We ran LDA on a neutral vacant aluminum site in AlO4P (I-4) (30-atom supercell at -1% (001) epitaxial strain) and found that its calculated largest energy gap near the Fermi level is 4.618 eV and its calculated HOMO-LUMO gap is 0.117 eV. In experiments on undoped AlO4P (phase not stated), the optical gap is 8.1 eV. When ordered Sc0.4In0.2Al0.4N (R-3m) is calculated with PBE, the calculated largest energy gap near the Fermi level is 0.901 eV and the calculated HOMO-LUMO gap is 0.901 eV. When a neutral arsenic-on-phosphorus antisite defect (site 1 of 5) in ordered Ga0.5Al0.5P0.625As0.375 (Cm) (32 atoms per supercell) is calculated with HSE06@PBE, the calculated largest energy gap near the Fermi level is 1.927 eV and the calculated HOMO-LUMO gap is 1.927 eV. When a neutral mercury-on-zinc antisite defect (site 3 of 3) in ordered Mg0.2Hg0.2Zn0.6S (Cm) (30 atoms per supercell) is calculated with PBEsol, the calculated largest energy gap near the Fermi level is 0.865 eV and the calculated HOMO-LUMO gap is 0.865 eV. We ran HSE06@PBE on tin-site silicon in rutile O2Sn (1/8 substitution) and found that its calculated largest energy gap near the Fermi level is 2.903 eV and its calculated HOMO-LUMO gap is 2.903 eV. Experimentally, undoped O2Sn (rutile, P42/mnm) has a band gap of 3.59 eV (direct forbidden). When a neutral vacant oxygen site (next to 4 Zn) in ordered Mg0.25Cd0.25Zn0.5O (P3m1) (32 atoms per supercell) is calculated with HSE06@PBE, the calculated largest energy gap near the Fermi level is 1.303 eV and the calculated HOMO-LUMO gap is 1.303 eV. We ran PBE+D3 on SSeSn (P63mc) ((0001) biaxial strain ε∥ = +1.6%, ordered-cell indexing) and found that its calculated largest energy gap near the Fermi level is 0.472 eV and its calculated HOMO-LUMO gap is 0.472 eV. Experiment gives SSeSn (alloy, P-3m1) a band gap of 1.59 eV (nanostructure, diffuse reflectance). We ran PBE on Cl substituting for S (site 5 of 5) in Zr2Sn2S7Se (Cm) (1 in 14) and found that its calculated largest energy gap near the Fermi level is 0.294 eV and its calculated HOMO-LUMO gap is 0.000 eV. When F substituting for O (next to 5 La, 2 O and 1 Sc) in La3ScO6 (Amm2) (8.33% F) is calculated with B3LYP, the calculated largest energy gap near the Fermi level is 4.473 eV, the calculated HOMO-LUMO gap is 0.000 eV, the total spin magnetic moment of the cell is 1 Bohr magnetons and the max. atomic spin moment ms is 0.100 Bohr magnetons. When AsPN2F4 (Cm) is calculated with HSE06@PBE, the calculated largest energy gap near the Fermi level is 5.457 eV and the calculated HOMO-LUMO gap is 5.457 eV. We ran HSE06@PBE on ordered MgGe0.5Si0.5N2 (P21) and found that its calculated largest energy gap near the Fermi level is 4.856 eV and its calculated HOMO-LUMO gap is 4.856 eV. When oxygen-site nitrogen (next to 1 Ge and 2 Si) in ordered Ge0.5Si0.5O2 (Cmmm) (biaxial ε∥ = +2% on (001) ≡ {001}_tet, 6.25% N) is calculated with PBE, the calculated largest energy gap near the Fermi level is 1.588 eV and the calculated HOMO-LUMO gap is 0.806 eV. When Te substituting for Se (site 4 of 5) in Cd6SSe5 (Cm) (1 in 15) is calculated with MS2, the calculated largest energy gap near the Fermi level is 0.907 eV and the calculated HOMO-LUMO gap is 0.907 eV. When neutral hydrogen in an interstitial position in NiO (R-3m) (28 atoms per supercell) is calculated with LAK, the calculated largest energy gap near the Fermi level is 2.039 eV and the calculated HOMO-LUMO gap is 0.129 eV. In the lab, undoped NiO (R-3m) shows a band gap of 4.0 eV (powder, O K-edge x-ray emission and absorption). We ran SCAN on a neutral C vacancy in 3C-SiC (F-43m) (54-atom cell) and found that its calculated largest energy gap near the Fermi level is 1.671 eV and its calculated HOMO-LUMO gap is 0.000 eV. Experiment gives undoped SiC (β (cubic, 3C), F-43m) a band gap of 2.3 eV. We ran PBEsol on oxygen-site nitrogen (site 2 of 2) in BaO3Zr (Cmmm) (+0.8% equibiaxial strain parallel to (110), N doping level 8.33%) and found that its calculated largest energy gap near the Fermi level is 1.964 eV and its calculated HOMO-LUMO gap is 0.000 eV. In the lab, undoped BaO3Zr (cubic perovskite, Pm-3m) shows a band gap of 5.3 eV. We ran PBE on AlGa2In3N6 (P3m1) and found that its calculated largest energy gap near the Fermi level is 0.372 eV and its calculated HOMO-LUMO gap is 0.372 eV. When Th2SiGeO8 (I-4m2) is calculated with HSE06+D3(BJ), the calculated largest energy gap near the Fermi level is 6.290 eV and the calculated HOMO-LUMO gap is 6.290 eV. We ran r2SCANh on lithium-site platinum in Li2NO6P (R32) (7.14% Pt-doped) (remark: doubtful) and found that its calculated largest energy gap near the Fermi level is 1.700 eV. We ran HSE06 on a neutral aluminum-on-gallium antisite defect in AlGaO3 (R32) (40 atoms per supercell) and found that its calculated largest energy gap near the Fermi level is 6.026 eV and its calculated HOMO-LUMO gap is 6.026 eV. In experiments on AlGaO3 (alloy, R-3c), the band gap is 6.45 eV (film, XPS energy-loss onset). We ran r2SCAN+rVV10 on oxygen-site fluorine (site 1 of 5) in ordered Mg0.4Zn0.6O (R3m) (6.67% F-doped) and found that its calculated largest energy gap near the Fermi level is 1.271 eV and its calculated HOMO-LUMO gap is 0.000 eV. Measurements on Mg0.4Zn0.6O (alloy, wurtzite, P63mc) find an optical gap of 4.35 eV (film, 298 K, direct-gap plot, excitonic edge, barrier layer, optical transmittance). When antimony-site titanium in a sheet of Sb2SnTe4 (1/8 substitution) is calculated with PBEsol (remark: doubtful: the moment doesn't fit the electron count, so bands are partly filled on this k-mesh), the calculated largest energy gap near the Fermi level is 0.472 eV and the calculated HOMO-LUMO gap is 0.000 eV. We ran mBJ on NbO5Ta (Pm) and found that its calculated largest energy gap near the Fermi level is 2.596 eV and its calculated HOMO-LUMO gap is 2.596 eV. When a neutral silicon-on-germanium antisite defect (site 1 of 3) in ordered Si0.5Ge1.5N2O (P1) (30 atoms per supercell) is calculated with HSE06@PBE, the calculated largest energy gap near the Fermi level is 4.700 eV and the calculated HOMO-LUMO gap is 4.700 eV.